Simulation summary

Ag2VO4 [P-1], pH: 7 by a Pourbaix diagram (r²SCAN, with tabulated energies of ions and oxides) → thermodynamic driving force for aqueous decomposition at pH 7 and a potential of 1.23 V 0.08 eV per atom, atomic fraction lost to dissolution or gas evolution at pH 7 and 1.23 V (excluding O and H) 100 %, volume of oxygen-bearing solid decomposition products relative to the original volume at 1.23 V and pH 7 0.0